{"compound": "In2AsP", "space_group": "#123", "method": "PBEsol", "density of states within about 0.2 eV of the Fermi level [states/eV per atom]": 0.572}
{"compound": "SnGa3Cu2Sc6", "space_group": "#107", "method": "MACE-MPA-0 (machine-learned potential)", "lowest optical phonon at the zone centre (negative if imaginary) [cm⁻¹]": 28.07}
{"compound": "NbTi3C2N2", "space_group": "#166", "method": "PET-MAD-S 1.6 (machine-learned potential)", "shear modulus (Hill average) [GPa]": 166.9, "Young's modulus (Hill average) [GPa]": 411.7, "elastic constant C11 [GPa]": 473.1, "elastic constant C12 [GPa]": 143.4, "elastic constant C13 [GPa]": 162.8, "elastic constant C33 [GPa]": 433.8}
{"compound": "BaBiO3", "space_group": "Pm-3m", "system": "at 8 GPa", "method": "mBEEF", "volume [Å³/atom]": 16, "expt.": "BaBiO3 (C2/m) at ambient pressure: volume 16.35 Å³/atom (diffraction)"}
{"compound": "Al3AuY4", "space_group": "#25", "method": "LDA", "remark": "doubtful: it includes the strain energy of another functional's geometry", "formation energy [eV/atom]": -0.5}
{"compound": "TaZrScO6", "space_group": "#102", "system": "shear strain of +0.75% between the [001] and [110] directions", "method": "DD-RSH-CAM", "calculated smallest direct gap [eV]": 5.986}
{"compound": "Co6PdNi5", "space_group": "Immm", "method": "EAM (force field)", "volume [Å³/atom]": 11}
{"compound": "chalcopyrite silver gallium disulfide", "space_group": "#122", "system": "(100)-plane biaxial strain: +3.6%", "method": "mBEEF", "mean electron effective mass [m_e]": 0.19}
{"compound": "GaBiO2S", "space_group": "#99", "method": "LDA", "calculated band gap [eV]": 1.1}
{"compound": "IrBaO2", "space_group": "#63", "method": "r2SCAN", "lattice constant a [Å]": 5.687, "lattice constant b [Å]": 9.409, "lattice constant c [Å]": 5.156, "density [g/cm³]": 8.703, "mean distance to the nearest neighbour [Å]": 2.205, "shortest distance from O to its first shell of neighbours [Å]": 2.029}
{"compound": "InNbO4", "space_group": "P2/c", "system": "+0.8% uniaxial strain along [100]", "method": "r2SCAN", "volume [Å³/atom]": 12, "expt.": "unstrained InNbO4 (P2/c): volume 11.96 Å³/atom (diffraction)"}
{"compound": "In4BSb2As3", "space_group": "#160", "method": "PET-OMAD-S (machine-learned potential)", "formation energy [eV/atom]": 0.2}
{"compound": "molybdic anhydride-II", "system": "uniaxially strained by +1.5% along [100]", "method": "r2SCAN+rVV10", "volume [Å³/atom]": 12, "expt.": "unstrained MoO3 (Pnma): volume 12.69 Å³/atom (diffraction)"}
{"compound": "Ba3Ge2Si2", "space_group": "#71", "method": "r2SCAN", "volume [Å³/atom]": 29}
{"compound": "Be2Cd3Se4Te", "space_group": "#44", "method": "r2SCAN", "mean electron effective mass [m_e]": 0.16}
{"compound": "C2H3P", "space_group": "#36", "system": "at a pressure of 3 GPa", "method": "HSE06+D3", "calculated band gap [eV]": 3.8}
{"compound": "Pb2LiNaCl6", "space_group": "#146", "method": "PBEsol", "remark": "without LO-TO splitting", "highest zone-center phonon frequency [cm-1]": 231}
{"compound": "Hg2GeSe4", "space_group": "#121", "method": "PBEsol+D3(BJ)", "mean electron effective mass [m_e]": 0.09}
{"compound": "HfAl2BaO6", "space_group": "#123", "method": "SevenNet-0 (machine-learned potential)", "shear modulus (Hill average) [GPa]": 93.46, "Young's modulus (Hill average) [GPa]": 243.4, "elastic constant C11 [GPa]": 304.0, "elastic constant C12 [GPa]": 188.2, "elastic constant C13 [GPa]": 130.5, "elastic constant C33 [GPa]": 340.2}
{"compound": "Ga2NiIr2Zr3Mg", "space_group": "#38", "method": "SevenNet-0 (machine-learned potential)", "formation energy [eV/atom]": -0.7}
{"compound": "Ga4AuAgPt2", "space_group": "#6", "method": "PBEsol", "formation energy [eV/atom]": -0.4}
{"compound": "Cu6NiCo", "space_group": "#65", "method": "PBEsol+DMFT", "largest lasting moment of a d shell in the paramagnet [μB]": 1.066, "largest instantaneous moment of a d shell [μB]": 1.694, "mass enhancement of the quasiparticles": 2.424}
{"compound": "MoV3Ti2", "space_group": "#166", "method": "PBEsol", "density of states within about 0.2 eV of the Fermi level [states/eV per atom]": 1.591, "shear modulus (Hill average) [GPa]": 43.30, "Young's modulus (Hill average) [GPa]": 120.0, "elastic constant C11 [GPa]": 225.1, "elastic constant C12 [GPa]": 139.3, "elastic constant C13 [GPa]": 143.7}
{"compound": "Rh12ZrHfY2", "space_group": "#139", "method": "PET-OMat-S (machine-learned potential)", "lowest optical phonon at the zone centre (negative if imaginary) [cm⁻¹]": 89.79}
{"compound": "Pd4Pt3", "space_group": "#146", "system": "keeping the Pt3Ni4 lattice", "method": "PET-OMat-S (machine-learned potential)", "bulk modulus [GPa]": 447}
{"compound": "Ni3CoCa2", "space_group": "#12", "method": "PBEsol", "shortest distance from Co to its first shell of neighbours [Å]": 2.472, "longest distance from Co to its first shell of neighbours [Å]": 2.484}
{"compound": "SnZn2Ni4Fe", "space_group": "#123", "method": "PBEsol", "remark": "not the ground state", "shear modulus (Hill average) [GPa]": 36.53, "Young's modulus (Hill average) [GPa]": 102.2, "elastic constant C11 [GPa]": 261.4, "elastic constant C12 [GPa]": 79.96, "elastic constant C13 [GPa]": 167.0, "elastic constant C33 [GPa]": 176.7}
{"compound": "Ag3Ba2Se2P2", "space_group": "#139", "method": "PET-MAD-S 1.6 (machine-learned potential)", "formation energy [eV/atom]": -0.7}
{"compound": "AgCuSb2O4", "space_group": "#31", "method": "MACE-MPA-0 (machine-learned potential)", "remark": "doubtful: it relaxed to a cell whose proportions differ from the given one's by over 8%", "lowest optical phonon at the zone centre (negative if imaginary) [cm⁻¹]": 18.53}
{"compound": "BiSb3P4Te4", "space_group": "#1", "method": "B3PW91", "calculated band gap [eV]": 1.0}
{"compound": "2H-gallium monosulfide", "system": "uniaxially strained by +1.5% along [11-20]", "method": "HSE06+D3", "lattice constant c [Å]": 15.76, "density [g/cm³]": 3.812, "mean distance to the nearest neighbour [Å]": 2.326, "shortest distance from S to its first shell of neighbours [Å]": 2.326, "longest distance from S to its first shell of neighbours [Å]": 2.337, "mean transverse strain [%]": -0.301, "expt.": "unstrained GaS (P63/mmc): density 3.86 g/cm³ (298 K); unstrained GaS (hexagonal, P63/mmc): a = 3.587, c = 15.492 Å"}
{"compound": "Mn2As2O7", "space_group": "C2/m", "system": "spins ferromagnetic", "method": "r2SCAN", "remark": "doubtful", "calculated band gap [eV]": 1.0}